1. In3ScO6 in R3, No. 146, with the lattice vectors of Y3ScO6: PBE calculated band-gap energy 1.48 eV
2. LaTaO4 (lanthanum tantalate) in P-4m2, No. 115: LDA calculated band-gap energy 2.23 eV
3. CdMn3Te4 in P-3m1, No. 164, under 1.5 GPa pressure: MS2 calculated band-gap energy 0.00 eV
4. W3Re in Immm, No. 71, [001] axis strained uniaxially by +1.5%: r²SCAN calculated band-gap energy 0.00 eV [measured: unstrained W3Re (A15, Pm-3n): band gap 0 eV (a metal, no gap)]
5. MgZn3O4 in P3m1: HSE06@PBE calculated band-gap energy 2.99 eV [measured: Mg0.25Zn0.75O (alloy, wurtzite, P63mc): band gap 3.8 eV (film, 300 K, optical absorption)]
6. Zr4MgGeC2 in P-6m2, No. 187: PBEsol calculated band-gap energy 0.00 eV
7. BAl4As3Sb2 in R3m, No. 160: PBE calculated band-gap energy 0.00 eV
8. WN2 (tungsten dinitride) in Fd-3m, No. 227, [001] axis strained uniaxially by +3%: HSE06@PBE calculated band-gap energy 1.51 eV